At the DD-r2SCANH with spin-orbit coupling level, trigonal HgAsO3 (space group P-31m) shows a calculated band gap of 3.42 eV. At the r2SCAN+rVV10 level, tetragonal RaAu2Bi4 (space group P42/mnm) shows a calculated band gap of 0.00 eV. According to HSE06, Ag3VO4 (space group C2/c) has a calculated band gap of 2.04 eV. At the HSE06 level, rhombohedral BaCa6O(PO4)4 (space group R-3m) shows a calculated band gap of 6.07 eV. According to evGW0, La3BeScS7 (space group P63) has a calculated band gap of 2.79 eV. According to HSE06, rhombohedral Rb2Sr(SeO3)2 (space group R-3m) has a calculated band gap of 5.14 eV. According to HSE06, trigonal CaZn2F6 (space group P-31m) has a calculated band gap of 7.29 eV. At the HSE06 level, cubic strontium polonide (SrPo) (space group Fm-3m) shows a calculated band gap of 2.21 eV. In experiments on SrLaCuS3 (alloy, Pnma), the band gap is 1.86 eV (diffuse reflectance). At the DD-RSH-CAM with spin-orbit coupling level, orthorhombic SrLaCuS3 (space group Cmcm) shows a calculated band gap of 2.79 eV. In experiments on LaAlO3 (R-3c), the band gap is 5.6 eV (single crystal, optical measurement). According to DD-r2SCANH with spin-orbit coupling, cubic lanthanum aluminate (space group Pm-3m) has a calculated band gap of 5.76 eV. According to r2SCAN+rVV10, orthorhombic Nb14S5 (space group Pnma) has a calculated band gap of 0.00 eV. According to HSE06, monoclinic Zn(NO3)2·2H2O (space group P21/c) has a calculated band gap of 5.45 eV. According to HSE06, CaBiTaO5 (space group P21/c) has a calculated band gap of 3.78 eV. According to HSE06, orthorhombic Ca2MgBi2 (space group Cmc21) has a calculated band gap of 0.73 eV. According to HSE06, Al2TeS2 (space group I41md) has a calculated band gap of 3.53 eV. According to HSE06, monoclinic Ag16Cd7PdGe8Te8Se24 (space group Cm) has a calculated band gap of 0.37 eV.